First-principles data

CdTi2 [I4/mmm, tetragonal] / PBEsol / volume 17.6 Å³ per atom [experimental value: volume 18.36 Å³/atom (diffraction)]